DFT results

Cu₂SrO₂ (I4₁/amd) by DFT-LDA → calculated band-gap energy 1.69 eV; vs experiment: band gap = 3.3 eV (tetragonal, direct)
xenotime-type lutetium phosphate by r²SCAN → average volume per atom 11.5 A^3/atom; vs experiment: volume = 11.40 Å³/atom (diffraction)